Simulation summary

Experiment gives CdZn4S5 (alloy, F-43m) a band gap of 3.25 eV (film, 190 nm, optical absorption). We ran HSE06 on rhombohedral CdZn₄S₅ [#160] and found that its calculated band gap is 2.74 eV.

When orthorhombic Hf₃MoSi₂ [#65] is calculated with PET-OMAD-S (machine-learned potential), the volume is 17.2 Å³ per atom.

We ran PBEsol on Nb4Rh4Bi3Sb [P-43m] and found that its net magnetic moment is 0.28 μB per atom.

When MoAlSb [I4mm] is calculated with PBEsol, the lowest optical phonon at the zone centre (negative if imaginary) is 185.3 cm⁻¹.

When tetragonal ZrScAg₈ [#83] is calculated with HISS, the volume is 18.1 Å³ per atom.

When ScRh3 [Pm-3m] (on the lattice of TaRh3) is calculated with PET-OMat-S (machine-learned potential) (remark: without LO-TO splitting), the highest zone-center phonon frequency is 251 cm⁻¹.

We ran DD-RSH-CAM on MgAl₂O₄ spinel [#227] and found that its calculated band gap is 9.44 eV.

We ran r2SCAN on cubic WMoCoAl [#216] (remark: without LO-TO splitting) and found that its highest zone-center phonon frequency is 328 cm⁻¹.

We ran r2SCANh on KLaSSe [R3m] and found that its calculated smallest direct gap is 3.629 eV.

We ran PBEsol on Li3PTeSe3 [Cm] and found that its calculated band gap is 1.36 eV.

When GaInAsSb [P3m1] is calculated with PET-OMat-S (machine-learned potential), the formation energy is -0.17 eV per atom.

When hexagonal Mg₂Y [#191] is calculated with PBEsol, the elastic Debye temperature is 320.2 K.

We ran HSE06+D3 on rhombohedral Cu₂TeBr₆ [#148] (under uniaxial strain of -1.2% in the [11̄00] direction) (remark: doubtful: the cell may not be fully relaxed) and found that its uniaxial stress, positive in tension is -0.306 GPa.

We ran TM on tetragonal YZnSn₂ [#129] ((001) plane strained biaxially by +1%, remaining dimensions unchanged) and found that its calculated band gap is 0.00 eV.

We ran PBEsol on rhombohedral Cu₃TaS₃Se [#160] and found that its formation energy is -0.60 eV per atom.

We ran MACE-MPA-0 (machine-learned potential) on tetragonal Mn₂FeGa [#123] (remark: without LO-TO splitting) and found that its highest zone-center phonon frequency is 233 cm⁻¹.